{"formula": "NiSn(BO3)2", "sg": "R-3", "xc": "r2SCAN+U", "mean atomic volume [Å3/atom]": 9}
{"formula": "Y2CF2", "sg": "P-3m1", "xc": "r2SCAN", "mean atomic volume [Å3/atom]": 15}
{"formula": "Cu2MgSiSe3S", "sg": "Cm", "xc": "r2SCAN+rVV10", "mean atomic volume [Å3/atom]": 21}
{"formula": "BeSnAsP", "sg": "Cc", "xc": "r2SCAN+rVV10", "mean atomic volume [Å3/atom]": 21}
{"formula": "double perovskite LiLa2NbO6", "xc": "HSEsol", "mean atomic volume [Å3/atom]": 13}
{"formula": "Al2Ge2O7", "sg": "C2/c", "xc": "HSE06", "mean atomic volume [Å3/atom]": 12, "measured": "volume 11.39 Å³/atom (diffraction)"}
{"formula": "K2AuGa", "sg": "R3m", "xc": "rev-vdW-DF2", "mean atomic volume [Å3/atom]": 38}
{"formula": "Co9Ge4B2", "sg": "I-42m", "xc": "r2SCAN", "mean atomic volume [Å3/atom]": 11}
{"formula": "YAlO3", "sg": "Pnma", "xc": "r2SCAN0", "mean atomic volume [Å3/atom]": 10, "measured": "YAlO3 (P63/mmc): volume 12.34 Å³/atom (diffraction)"}
{"formula": "FeO (iron oxide)", "sg": "C2/c", "xc": "r2SCAN+U", "mean atomic volume [Å3/atom]": 10, "measured": "FeO (R-3m): volume 10.04 Å³/atom (12 K, diffraction)"}
{"formula": "Th-Rh-In compound ThRh2In2", "sg": "Cmc21", "xc": "r2SCAN", "mean atomic volume [Å3/atom]": 21}
{"formula": "Pr2CF2", "sg": "P-3m1", "xc": "rev-vdW-DF2", "mean atomic volume [Å3/atom]": 17}
{"formula": "Tl3TaO4 (thallium tantalum oxide)", "sg": "Imm2", "xc": "r2SCAN", "mean atomic volume [Å3/atom]": 22}
{"formula": "GaGeO3", "sg": "P-31m", "xc": "r2SCAN", "mean atomic volume [Å3/atom]": 12}
{"formula": "Ag2ZnSiTe3S", "sg": "Cm", "xc": "r2SCANh", "mean atomic volume [Å3/atom]": 27}
{"formula": "CdGaPS", "sg": "R3m", "xc": "r2SCAN+rVV10", "mean atomic volume [Å3/atom]": 22}